Se (C222_1)
functional: r²SCAN+D3(BJ)
remark: doubtful: it relaxed to a cell whose proportions differ from the given one's by over 8%
atomic volume: 28.9 Å³/atom
lab value: Se (P21/c): volume 29.25 Å³/atom (150 K, diffraction)

Ti5Sn3 (P6_3/mcm), As substitutional on Sn, 8.33% As
functional: HSE
DOS within ~0.4 eV of E_F: 0.527 states/eV per atom

ScNi4Au (F-43m), neutral Au vacancy, 24-atom cell
functional: GGA-PBEsol
DOS within ~0.4 eV of E_F: 1.089 states/eV per atom

Ni3Au2In2(0001) slab (R-3m), 6.7 Å film
functional: HSEsol
remark: doubtful
DOS within ~0.2 eV of E_F: 0.382 states/eV per atom

TlPO4 (Cmcm), Cd substituting for Tl, 1 in 6
functional: HSE
remark: doubtful: it includes the strain energy of another functional's geometry
substitutional energy: 0.92 eV

Ti6Sn2O(111) slab (Fm-3m), 9.5 Å film
functional: r²SCAN+D3(BJ)
γ_surf: 2.07 J/m^2

NbWGe4(100) slab (C2/m), 12.5 Å film
functional: r²SCAN
γ_surf: 1.43 J/m^2

Co8Pt3 (C2/m)
functional: HSE
theoretical band gap: 0.00 eV

Sr2Ni3(100) slab (Immm), 6.3 Å film
functional: HISS
DOS within ~0.2 eV of E_F: 0.521 states/eV per atom

Ti4CrC2N3 (R3m), S substitutional on N (site 1 of 3), 1 in 12
functional: MACE-MPA-0 (machine-learned potential)
substitutional energy: 1.38 eV

K2RbTlCd2Si2S8 (P222)
functional: GGA-PBEsol
remark: doubtful: the cell and its end members may not have kept one structure
energy relative to the composition-weighted average of KTlCdSiS4 and KRbCdSiS4 in their I222 forms: 1.458 meV per atom

SrHOBr(010) slab (C2/m), 4.2 Å film
functional: GGA-PBEsol
E_vac − E_VBM: 6.06 eV